Calculated properties

α-GeSe, 2D form, 2 layers thick / LDA / CBM depth below vacuum 3.80 eV [experiment: GeSe (Pnma): electron affinity 4.27 eV (ionisation energy less the band gap)]
Cu3Sn (P63/mmc), (0001) surface, 6.4 Å film / PBE / work function φ 4.58 eV
(101)-oriented TiSb2 surface (#140), t_film = 10.8 Å / LDA (remark: doubtful: it includes the strain energy of another functional's geometry) / surface energy 1.22 J/m^2
AuGa, (001) film, about 13 Å thick / RPBE / work function φ 4.13 eV
(0001)-oriented alpha-Ga2O3 surface, t_film = 6.7 Å / PBEsol / calculated E_g 3.19 eV [experiment: bulk Ga2O3 (α, corundum, R-3c): band gap 5.1 eV]
Al4P3As (#8), neutral vacancy on the Al sublattice (site 2 of 4), 32-atom supercell, referenced to the pure elements / LDA (remark: doubtful: it includes the strain energy of another functional's geometry) / ΔE_f 5.37 eV
(100)-oriented ferroelectric NaNO2 surface, t_film = 5.3 Å / PBEsol / VBM depth below vacuum 5.26 eV
SiAs, 2D form / PBE+D3(BJ) (remark: doubtful: it includes the strain energy of another functional's geometry) / E_form 0.03 eV per atom
IrRuMo2O8 (#10) / MACE-MPA-0 (machine-learned potential) (remark: doubtful: it relaxed to a cell whose proportions differ from the given one's by over 8%) / B_0 220 GPa
SnGeBiSb3Te8 (#8) / PET-MAD-S 1.6 (machine-learned potential) (remark: doubtful: it includes the strain energy of another functional's geometry) / ΔH_mix relative to SnGeBi4Te8 (Cm) and SnGeSb4Te8 (Cm) 1.045 meV per atom
Mg2ZnCdCl8 (P-1) / PBE+D3(BJ) / B_0 22 GPa
BiSbSTe2 (#12) / PBE / lattice constant a 21.71 Å / b-axis length 4.241 Å / c-axis lattice parameter 7.337 Å / calculated density 6.090 g/cc / mean NN distance 2.883 Å / lattice parameter β (conventional cell) 93.80 deg
(11-20)-oriented CdHgSTe surface (#160), t_film = 6.7 Å / PBE / CBM depth below vacuum 4.18 eV
(11-20)-oriented GaN surface (#166), t_film = 4.7 Å / PBEsol / work function φ 4.32 eV [experiment: GaN (P63mc): work function 4.1 eV]
Ti3MoSi2C6 (C2), (100) surface, 14.5 Å film / PET-MAD-S 1.6 (machine-learned potential) / surface energy 1.79 J/m^2
(0001)-oriented Ga3Pt2 surface (#164), t_film = 21.0 Å / PBEsol / work function φ 4.49 eV
(110)-oriented half-Heusler MnNiSb surface (#216), t_film = 10.4 Å / PBEsol (remark: doubtful: it includes the strain energy of another functional's geometry) / surface energy 1.43 J/m^2
SnMgI6, 2D form / HSE06 / calculated E_g 1.81 eV
Al2GaIn (#6) / PBE (remark: doubtful: it includes the strain energy of another functional's geometry) / E_form 0.12 eV per atom
MoSeTe (#160), 2D form, 2 layers thick / LDA / calculated E_g 0.60 eV
(001)-oriented BiIn surface (#129), t_film = 4.9 Å / PW91 / work function φ 4.53 eV
AlBNP (P3m1) / HSE06@PBE / calculated minimum vertical band gap 2.128 eV
hcp Au (P63/mmc), (10-10) surface, 20.2 Å film / PBE+D3(BJ) / mean density of states in a window of roughly ±0.4 eV centred on E_F 0.320 states/eV per atom
GaAlN2 (#123) / LDA (remark: doubtful) / average ε_∞ 6.555 / static refractive index n(0) averaged over directions 2.560 [experiment: Al0.5Ga0.5N (alloy, P63mc): electronic permittivity 4.4 (film, in the basal plane, infrared ellipsometry)]